How well do first-principles methods describe Pb5V3O12Cl (P63/m)?

### Density
| source | value | notes |
|---|---|---|
| r2SCAN+rVV10 | 7.04 g/cm³ | calculated |
| r2SCAN meta-GGA | 6.86 g/cm³ | calculated |
| expt. | 6.9 g/cm³ | vanadinite, specific gravity of mineral |
| expt. | 6.8 g/cm³ | vanadinite |
| expt. | 6.88 g/cm³ | vanadinite |

### Volume
| source | value | notes |
|---|---|---|
| r2SCAN+rVV10 | 15.91 Å³/atom | calculated |
| r2SCAN meta-GGA | 16.33 Å³/atom | calculated |
| expt. | 16.11 Å³/atom | diffraction |
| expt. | 15.98 Å³/atom | diffraction |
| expt. | 16.16 Å³/atom | diffraction |

### Band gap
| source | value | notes |
|---|---|---|
| r2SCAN+rVV10 | 2.92 eV | calculated |
| r2SCAN meta-GGA | 3.02 eV | calculated |
| HSE06 hybrid DFT | 3.79 eV | calculated |
| expt. | 2.99 eV | powder, diffuse reflectance |